## ScTi2N3 [Immm]
r2SCAN results
formation energy from the elements: -2.01 eV atom⁻¹

## C40 NbSi2 [P6222]
r²SCAN+rVV10 results
formation energy from the elements: -0.56 eV atom⁻¹
experiment: formation enthalpy -138.2 kJ/mol

## Ti2SnO6 [Pnnm]
r2SCAN results
formation energy from the elements: -2.81 eV atom⁻¹

## ZrAsTe [Immm]
r²SCAN+rVV10 results
formation energy from the elements: -1.04 eV atom⁻¹

## HgCd2O3 [C2/m]
r2SCAN results
formation energy from the elements: -0.98 eV atom⁻¹

## WHg7As16 [P1]
r2SCAN results
formation energy from the elements: 0.17 eV atom⁻¹

## YZn3P3 [P63/mmc]
r2SCAN results
formation energy from the elements: -0.75 eV atom⁻¹

## ZnV2O6 [Pbcn]
r²SCAN+rVV10 results
formation energy from the elements: -2.38 eV atom⁻¹

## TiCu3 [P4/nmm]
r2SCAN results
formation energy from the elements: -0.03 eV atom⁻¹

## BiCu3S3 [P212121]
r²SCAN+rVV10 results
formation energy from the elements: -0.30 eV atom⁻¹
experiment: formation enthalpy -209.9 kJ/mol (powder, 298 K, EMF with solid electrolyte)

## BiScTe3 [P21/m]
r²SCAN+rVV10 results
formation energy from the elements: -0.83 eV atom⁻¹

## BaYCuS3 [Cmcm]
r²SCAN+rVV10 results
formation energy from the elements: -2.02 eV atom⁻¹

## rock-salt LaSb [Fm-3m]
r2SCAN results
formation energy from the elements: -1.53 eV atom⁻¹
experiment: formation enthalpy -261.1 kJ/mol (300 K, direct-reaction isoperibol calorimetry)

## eta-Ti3Zn3O
r2SCAN results
formation energy from the elements: -1.03 eV atom⁻¹

## KMgAs [P4/nmm]
r²SCAN+rVV10 results
formation energy from the elements: -0.85 eV atom⁻¹

## Li2GeTe3 [Cmc21]
r²SCAN+rVV10 results
formation energy from the elements: -0.58 eV atom⁻¹